Calculated properties

Task: estimate the r2SCAN result for the yttrium zirconium copper germanide YZrCu$_2$Ge$_2$ [P$\bar{6}$m2].
Answer: frequency of the lowest Γ-point optical mode (negative values denote imaginary frequencies) 111.9 1/cm

Task: estimate the HSE06 result for WCuIrRh intermetallic [I$\bar{4}$m2].
Answer: frequency of the lowest Γ-point optical mode (negative values denote imaginary frequencies) 131.4 1/cm

Task: estimate the HSE06 result for the lutetium titanium indium carbide LuTi$_2$InC [P4/mmm] (in the unit cell of ScTi$_2$InC).
Answer: frequency of the lowest Γ-point optical mode (negative values denote imaginary frequencies) 120.0 1/cm

Task: estimate the r2SCAN result for Al2 In3 P4 Sb1 [Imm2] (uniaxially strained by +0.8% along [100]).
Answer: frequency of the lowest Γ-point optical mode (negative values denote imaginary frequencies) 46.53 1/cm

Task: estimate the PBEsol result for As1 Mg1 Na1 O4 [I$\bar{4}$].
Answer: frequency of the lowest Γ-point optical mode (negative values denote imaginary frequencies) 143.3 1/cm, average high-frequency dielectric constant 2.482, directionally averaged long-wavelength refractive index 1.575 and linear birefringence (e-ray index minus o-ray index) 0.013

Q: What does LDA give for the rubidium cesium platinum carbide RbCsPtC$_2$ [P3m1]?
A: The frequency of the lowest Γ-point optical mode (negative values denote imaginary frequencies) is 34.16 1/cm.

Task: estimate the r2SCAN result for S1 Se5 Y4 [P$\bar{1}$].
Answer: frequency of the lowest Γ-point optical mode (negative values denote imaginary frequencies) 68.52 1/cm, average high-frequency dielectric constant 6.411 and directionally averaged long-wavelength refractive index 2.532

Task: estimate the SOGGA result for Ni$_3$Sn intermetallic [I4/mmm] (ε$_{biax}$ = -3% in the (110) plane).
Answer: frequency of the lowest Γ-point optical mode (negative values denote imaginary frequencies) 174.3 1/cm

Q: What does r2SCAN give for I1 K1 O6 Sr2 [R$\bar{3}$] (ε$_{biax}$ = -0.75% in the (11$\bar{2}$0) plane)?
A: The frequency of the lowest Γ-point optical mode (negative values denote imaginary frequencies) is 88.16 1/cm, the average high-frequency dielectric constant is 3.089 and the directionally averaged long-wavelength refractive index is 1.758.

Task: estimate the r2SCAN+D3(BJ) result for tetragonal antiperovskite Li$_2$HOCl.
Answer: frequency of the lowest Γ-point optical mode (negative values denote imaginary frequencies) 175.1 1/cm

Q: What does r2SCAN give for the tin germanide SnGe$_7$ [R3] (remark: metallic, and in good metals electrons carry most of the heat; the lattice part leaves out scattering by electrons, so may be too high)?
A: The frequency of the lowest Γ-point optical mode (negative values denote imaginary frequencies) is 71.43 1/cm, the isotropic average of the lattice thermal conductivity tensor at room temperature is 5.495 W/mK, the in-plane (⊥ c) lattice thermal conductivity at room temperature is 5.815 W/mK, the κ$_L$,c(300 K) is 4.854 W/mK and the mean phonon thermal conductivity κ$_{ph}$ at room temperature, excluding phonon-isotope scattering is 5.684 W/mK.
As measured, Ge0.875Sn0.125 (alloy, Fd-3m) has a thermal conductivity of 5.2 W/(m K) (film, 700 nm, 295 K, Raman thermometry).

Task: estimate the PET-OMat-S (machine-learned potential) result for the copper zinc aluminum selenide CuZn$_2$AlSe$_4$ [I$\bar{4}$2m].
Answer: frequency of the lowest Γ-point optical mode (negative values denote imaginary frequencies) 65.16 1/cm, isotropic average of the lattice thermal conductivity tensor at room temperature 6.644 W/mK, in-plane (⊥ c) lattice thermal conductivity at room temperature 6.607 W/mK, κ$_L$,c(300 K) 6.715 W/mK and mean phonon thermal conductivity κ$_{ph}$ at room temperature, excluding phonon-isotope scattering 6.770 W/mK

Task: estimate the PBEsol result for SnCSi [Imm2] (+1.2% biaxial strain in the (001) plane).
Answer: frequency of the lowest Γ-point optical mode (negative values denote imaginary frequencies) 85.40 1/cm

Q: What does PET-OMAD-S (machine-learned potential) give for PbGeSn2S3Se [Pm]?
A: The frequency of the lowest Γ-point optical mode (negative values denote imaginary frequencies) is 47.50 1/cm.

Q: What does BLYP give for As2 Au1 Ge1 [C2/m] (pressurized to 5 GPa)?
A: The frequency of the lowest Γ-point optical mode (negative values denote imaginary frequencies) is 62.49 1/cm.

Task: estimate the r2SCAN result for Ag2 La2 S5 Se1 Sr2 [Cm].
Answer: frequency of the lowest Γ-point optical mode (negative values denote imaginary frequencies) 23.67 1/cm, average high-frequency dielectric constant 6.045 and directionally averaged long-wavelength refractive index 2.459

Task: estimate the optPBE-vdW result for NaLaYAg intermetallic [P4mm].
Answer: frequency of the lowest Γ-point optical mode (negative values denote imaginary frequencies) 69.63 1/cm

Q: What does r2SCAN give for hexagonal InGaO$_3$ [P6$_3$/mmc] ([0001]–[11$\bar{2}$0] shear strain: +0.75%)?
A: The frequency of the lowest Γ-point optical mode (negative values denote imaginary frequencies) is 86.75 1/cm, the average high-frequency dielectric constant is 4.094 and the directionally averaged long-wavelength refractive index is 2.023.

Task: estimate the PBEsol result for K1 Na2 O1 P1 S3 [Cm] (pressurized to 1 GPa).
Answer: frequency of the lowest Γ-point optical mode (negative values denote imaginary frequencies) 73.96 1/cm, average high-frequency dielectric constant 3.579 and directionally averaged long-wavelength refractive index 1.892

Task: estimate the PBEsol result for Ga2 Ge1 Se1 [I$\bar{4}$2d] (pressurized to 2 GPa).
Answer: frequency of the lowest Γ-point optical mode (negative values denote imaginary frequencies) 58.42 1/cm

Task: estimate the PET-OMat-S (machine-learned potential) result for BaBe2P2 [P-3m1].
Answer: frequency of the lowest Γ-point optical mode (negative values denote imaginary frequencies) 102.4 1/cm

Q: What does r2SCAN+D3(BJ)-ATM give for LiRhS2 [P-3m1]?
A: The frequency of the lowest Γ-point optical mode (negative values denote imaginary frequencies) is 191.4 1/cm.

Task: estimate the r2SCAN+D3(BJ) result for H2 I1 La1 [P$\bar{3}$m1] ([11$\bar{2}$0]–[0001] shear strain: +3.6%).
Answer: frequency of the lowest Γ-point optical mode (negative values denote imaginary frequencies) 33.22 1/cm

Task: estimate the PET-MAD-S 1.6 (machine-learned potential) result for SrCaPtZn intermetallic [F$\bar{4}$3m].
Answer: frequency of the lowest Γ-point optical mode (negative values denote imaginary frequencies) 62.26 1/cm